First-principles data

We ran r²SCAN on Ta2BC (No. 63) and found that its bulk elastic modulus is 301 GPa.
When YbPtGa2 (No. 63) is calculated with PBE, the formation energy is -0.81 eV/atom.
We ran r²SCAN on Li5Ca2Pu3N7 (No. 160) and found that its density is 7.38 g/cc, its energy above the convex hull of competing phases is 11 meV per atom and its cohesive energy Ec is 4.35 eV/atom.
When HfIr3B2 (No. 191) is calculated with PBE, the total magnetic moment per atom is 0.00 μB per atom.
We ran r²SCAN on AgYTe2 (No. 166) and found that its shear elastic modulus is 14 GPa and its Young's modulus (Y) is 39 GPa.
We ran PBE on ScNi3Si2 (No. 191) and found that its density is 5.80 g/cc, its cohesive energy Ec is 5.28 eV/atom and its D(EF) is 0.82 per eV per atom.
We ran r2SCAN+rVV10 on Bi(N3)3 (No. 2) and found that its formation energy is 0.53 eV/atom.
We ran HSE06 on CsKF2 (Fd-3m) and found that its calculated minimum direct energy gap is 7.47 eV.
We ran r²SCAN on U3O8 (No. 189) and found that its V/N is 15.1 Å^3/atom. As measured, U3O8 (C222) has a volume of 15.08 Å³/atom (diffraction).
We ran r2SCAN+rVV10 on Ta3As2O10F (No. 5) and found that its formation energy is -2.55 eV/atom.
We ran r²SCAN on Eu2MgF6 (No. 139) and found that its density is 6.17 g/cc, its energy above the convex hull of competing phases is 51 meV per atom and its cohesive energy Ec is 5.22 eV/atom.
When Cs2AgPS4 (No. 2) is calculated with HSE06, the calculated bandgap energy is 3.45 eV.
We ran r2SCAN+U on Cr2F5 (No. 74) (remark: the magnetic order is undecided) and found that its maximum on-site magnetic moment is 3.02 μB, its μ_0M_s is 0.00 T and its energy by which FM order is favored over the best competing order is -1.4 meV per magnetic atom. In experiments on Cr2F5 (C2/c), the ordered moment is 3.59 μB (for Cr, the larger of two sites', assigned to Cr²⁺, at 2 K, by neutron diffraction, on a powder).
When Rb3Bi2Cl9 (No. 150) is calculated with HSE06, the calculated minimum direct energy gap is 3.95 eV.
We ran r²SCAN on CeZn3Al6 (No. 187) and found that its formation energy is -0.16 eV/atom.
When Sr2Pt2Hg (No. 71) is calculated with the RPA on formation and cohesion (on PBEsol's orbitals), the compound formation energy from RPA total energies is -0.76 eV/atom.
When alpha-PbF2 is calculated with r²SCAN, the V/N is 16.2 Å^3/atom. When it is measured, the volume is 16.01 Å³/atom (diffraction).
We ran r²SCAN on Eu2HgO4 (No. 12) and found that its V/N is 18.6 Å^3/atom.
We ran r²SCAN on Li2CdGeSe4 (No. 31) and found that its density is 4.32 g/cc, its energy above the convex hull of competing phases is -22 meV per atom and its cohesive energy Ec is 3.17 eV/atom. When Li2CdGeSe4 (orthorhombic) is measured, the density is 4.357 g/cm³ (calculated from X-ray cell).
When Cs3RhPb4 (No. 123) is calculated with r²SCAN, the total magnetic moment per atom is 0.00 μB per atom.
When Nb2V3Ir (No. 194) is calculated with r²SCAN, the density is 9.67 g/cc, the energy above the convex hull of competing phases is 1 meV per atom, the cohesive energy Ec is 6.04 eV/atom and the D(EF) is 0.89 per eV per atom.
We ran r2SCAN+rVV10 on Rb2PdSe2S4 (No. 84) and found that its formation energy is -0.64 eV/atom.
When CsAgF3 (I4/mcm) is calculated with r²SCAN, the total magnetic moment per atom is 0.00 μB per atom.
When Mo6Sb11Te3 (Imm2) is calculated with PBE, the total magnetic moment per atom is 0.00 μB per atom.
When Li6LaGe2 (R-3m) (no spin) is calculated with r2SCAN+rVV10, the formation energy is -0.38 eV/atom.
We ran r2SCAN+U+rVV10 on Sr4ZnCrO4(CO3)2 (No. 5) and found that its formation energy is -2.46 eV/atom.
We ran PBE on KVF3 (No. 2) and found that its formation energy is -2.60 eV/atom.
When KNaRh4As4 (No. 123) is calculated with r²SCAN, the formation energy is -0.66 eV/atom.
We ran r2SCAN+rVV10 on PrPd8B (No. 65) and found that its formation energy is -0.36 eV/atom.
When Cs4BeP2 (R-3m) is calculated with HSE06, the calculated bandgap energy is 1.81 eV.
When half-Heusler NbCoSb (No. 216) is calculated with r²SCAN, the bulk elastic modulus is 168 GPa.
We ran r²SCAN on GdHg3 (No. 221) and found that its bulk elastic modulus is 61 GPa.